DFT results

ordered Hg0.5Cd0.5S2C2N2 (space group I-4, #82)
functional: r2SCAN
computed minimum direct band gap with spin-orbit coupling: 2.92 eV
measured: band gap 3.27 eV

RbYTe4 (space group P4/nbm, #125)
functional: r²SCAN+rVV10
computed minimum direct band gap with spin-orbit coupling: 1.14 eV

Cs6Au2H3Cl (space group C2/m, #12)
functional: r²SCAN+rVV10
computed minimum direct band gap with spin-orbit coupling: 1.69 eV

Hg2Pt3O8 (space group R-3m, #166)
functional: r2SCAN
computed minimum direct band gap with spin-orbit coupling: 0.99 eV

LaNbRh2Sb2 (space group Pmn2_1, #31)
functional: r2SCAN
computed minimum direct band gap with spin-orbit coupling: 0.85 eV

C30H18N10PtS6 (space group P-1)
functional: r²SCAN+rVV10
computed minimum direct band gap with spin-orbit coupling: 1.76 eV

BaTiTeO6 (space group P-31c)
functional: r2SCAN
computed minimum direct band gap with spin-orbit coupling: 3.05 eV

AuInSe2 (space group P4_2/m, #84)
functional: r²SCAN+rVV10
computed minimum direct band gap with spin-orbit coupling: 2.69 eV

Ca2Bi (space group I4/mmm, #139)
functional: r²SCAN+rVV10
computed minimum direct band gap with spin-orbit coupling: 0.28 eV

C14H18Br2I2N2 (space group P-1, #2)
functional: r²SCAN+rVV10
computed minimum direct band gap with spin-orbit coupling: 2.56 eV

CsPb(BF4)Br2 (space group P-4m2, #115)
functional: r²SCAN+rVV10
computed minimum direct band gap with spin-orbit coupling: 2.55 eV

SrBiGaO4 (space group Cmcm, #63)
functional: r2SCAN
computed minimum direct band gap with spin-orbit coupling: 2.41 eV

Na5AuAs2 (space group R-3m, #166)
functional: r2SCAN
computed minimum direct band gap with spin-orbit coupling: 1.17 eV

Ba2SrPbSe4 (space group P2/m, #10)
functional: r²SCAN+rVV10
computed minimum direct band gap with spin-orbit coupling: 2.22 eV

K3Tl3SrI8 (space group R-3m, #166)
functional: r²SCAN+rVV10
computed minimum direct band gap with spin-orbit coupling: 3.35 eV

Zn2AuGaTe4 (space group I-42m, #121)
functional: r²SCAN+rVV10
computed minimum direct band gap with spin-orbit coupling: 0.63 eV

Sr5La6Ta4O24 (space group C2/c)
functional: r2SCAN
computed minimum direct band gap with spin-orbit coupling: 4.02 eV

Cs2TlZrOF5 (space group I4mm, #107)
functional: r2SCAN
computed minimum direct band gap with spin-orbit coupling: 4.40 eV

Ra3Cu2H8 (space group R-3m)
functional: r2SCAN
computed minimum direct band gap with spin-orbit coupling: 2.42 eV

Ca4AcO(BO3)3 (space group Cm)
functional: r2SCAN
computed minimum direct band gap with spin-orbit coupling: 4.74 eV

KSn (space group I4_1/acd, #142)
functional: r2SCAN
computed minimum direct band gap with spin-orbit coupling: 1.14 eV

Ba2PbF8 (space group Cm)
functional: r2SCAN
computed minimum direct band gap with spin-orbit coupling: 3.08 eV

CsAs2Te4 (space group P1, #1)
functional: r²SCAN+rVV10
computed minimum direct band gap with spin-orbit coupling: 0.92 eV

ZrSb4O12 (space group I4/mmm, #139)
functional: r2SCAN
computed minimum direct band gap with spin-orbit coupling: 2.08 eV